First-principles data

| Formula | Symmetry | System | Functional | Result | experimental value |
|---|---|---|---|---|---|
| alpha-lithium metaaluminate | R3̄m, No. 166 | (112̄0) surface plane, 7.1 Å thick | GGA-PBEsol | ionization potential (IP) 5.72 eV | - |
| NiZnSn₂ | P3̄m1, No. 164 | (101̄0) surface plane, 14.4 Å thick | LDA | electronic DOS in a window of about ±0.2 eV centered on the Fermi energy 0.436 states/eV per atom | - |
| Si₁₃C₃ | Pm, No. 6 | substitutional Sb impurity at the Si site (SbSi) (site 11 of 13), 7.69% Sb-doped | LDA | electronic DOS in a window of about ±0.4 eV centered on the Fermi energy 0.205 states/eV per atom | - |
| vanadium trichloride | R3̄, No. 148 | two-dimensional crystal, number of layers: 1 | PBE+D3(BJ) | net spin moment 0.50 Bohr magnetons per atom | - |
| In₆Te₂Se₃S | Cm, No. 8 | two-dimensional crystal, number of layers: 1 | PET-OMAD-S+D3(BJ) (machine-learned potential) | energy of cleavage 0.46 J/m2 | - |
| orthorhombic stannous sulfide | Pnma, No. 62 | - | GGA-PBE | volume per atom 25.7 A^3/atom | volume = 24.54 Å³/atom (diffraction) |
| indium(II) telluride | - | slab cut parallel to the (110) plane, ~13 Å thick | GGA-PBEsol | electronic DOS in a window of about ±0.2 eV centered on the Fermi energy 0.491 states/eV per atom | - |
| ordered Si₀.₈₇₅Ge₀.₁₂₅ | P4̄3m, No. 215 | - | GGA-PBE | formation energy from the elements 0.01 eV per atom | - |
| delta-Al₃Ni₂ | P3̄m1, No. 164 | - | GGA-PBE | volume per atom 13.9 A^3/atom | - |
| SnPbGe₂Si₂₀ | P1, No. 1 | - | GGA-PBEsol | E_mix (ref. SnGeSi₁₀ and PbGeSi₁₀, both Cm) 0.038 meV/atom | - |
| AlBN₂ | P3m1, No. 156 | (112̄0) surface plane, 7.2 Å thick | GGA-PBE | E_vac − E_CBM 2.52 eV | - |
| Ti₄CN | I4̄m2, No. 119 | (100) surface plane, 6.2 Å thick | GGA-PBEsol | surface energy γ 2.06 J/m2 | - |